compound	symmetry	system	method	remark	result	experiment
Ta3HfO8	I4/mmm	-	r2SCAN	-	atomic volume 10 Å3/atom	-
Mo2VSe2Te4	P3m1	+2% biaxial strain in the (0001) plane	HSE06	-	total magnetic moment per atom 0.1 Bohr magnetons per atom	-
monoclinic C5H5ClIN	P21/m	-	r2SCAN+D3(BJ)	-	atomic volume 14 Å3/atom	volume 14.63 Å³/atom (295 K, diffraction)
rhombohedral MnInAsSe	R3m	-	LDA	not the ground state	largest local magnetic moment (spin contribution) 4.214 μB	-
orthorhombic PtNi4Zn	Cmmm	no spin	r2SCAN-L	-	density of states within about 0.2 eV of the Fermi energy 1.599 states/eV per atom	-
TaNbPt	P4/nmm	-	PBEsol	-	bulk modulus K 228 GPa	-
tetragonal WCoNi2Ge2	P4mm	on the lattice of WPdNi2Ge2	r2SCAN	-	total magnetic moment per atom 0.5 Bohr magnetons per atom	-
orthorhombic MgCu2SiS4	Pmn21	-	r2SCAN	-	hole conductivity effective mass (directional harmonic mean) 0.922 m_e	-
orthorhombic CaGaF5	Immm	-	MACE-MPA-0 (machine-learned potential)	-	bulk modulus K 73 GPa	-
tetragonal ordered Ge0.5Si0.5O2	P-421m	+0.8% biaxial strain in the (100) plane	rigid-ion Morse (force field)	-	ΔE vs. the undeformed cell 2.029 meV/atom; mean in-plane normal stress in the tension-positive convention 4.527 GPa	-
monoclinic WSnSe4	Cm	-	HSE12+SOC	-	density of states within about 0.2 eV of the Fermi energy 0.254 states/eV per atom	-
monoclinic Mg5VO6	C2/m	-	LAK	-	total magnetic moment per atom 0.2 Bohr magnetons per atom	-
cubic AlPd3	Pm-3m	-	r2SCAN+SOC	-	density of states within about 0.2 eV of the Fermi energy 0.738 states/eV per atom	-
orthorhombic IrCo5Ag2	Amm2	-1% uniaxial strain along [001]	r2SCAN	-	atomic volume 13 Å3/atom	-
anti-CdCl2-type Y2C	-	-0.75% biaxial strain in the (10-10) plane	PBEsol	-	density of states within about 0.2 eV of the Fermi energy 0.929 states/eV per atom; average Fermi velocity 2.290 10⁵ m/s; ΔE vs. the undeformed cell 1.001 meV/atom; mean in-plane normal stress in the tension-positive convention -0.968 GPa	-
orthorhombic BeSiN2	Pna21	-	PBEsol	-	static k value 9	-
monoclinic ScMnCl5	C2/c	spins 90° spiral	PBEsol	-	total magnetic moment per atom 0.0 Bohr magnetons per atom	-
C6H6BIO2	P-1	at 1.5 GPa	r2SCAN+D3(BJ)	-	hole conductivity effective mass (directional harmonic mean) 2.550 m_e	-
Ta4ReTe10	Cm	-	r2SCAN+rVV10	-	shortest Re nearest-neighbour distance 2.693 Å; d_max from Re to its first coordination shell 2.725 Å	-
orthorhombic Co3Pt2PdNi2	Pmmm	+1.2% uniaxial strain along [001]	r2SCAN	-	density of states within about 0.2 eV of the Fermi energy 0.799 states/eV per atom; electron spin polarization in an energy window around EF -63.16 %; largest local magnetic moment (spin contribution) 2.149 μB; ΔE vs. the undeformed cell 0.848 meV/atom; tension-positive uniaxial stress 1.922 GPa	-
In3Al2P5	R3m	-	optB88-vdW	doubtful	CBM effective mass 0.12 m_e	-
tetragonal AgAl2AsSe2	I-4m2	-	r2SCAN	-	hole conductivity effective mass (directional harmonic mean) 0.401 m_e; arithmetic mean of the Voigt and Reuss shear moduli 23.63 GPa; E_VRH 63.14 GPa; elastic stiffness coefficient c11 111.4 GPa; elastic stiffness coefficient c12 28.94 GPa	-
rhombohedral ordered Cd0.6Zn0.4Se0.4Te0.6	R3m	-	HSE06	-	theoretical minimum direct energy gap 1.219 eV	-
Cd3MnS3Se	Amm2	-	r2SCANh	-	theoretical E_gap 1.9 eV	-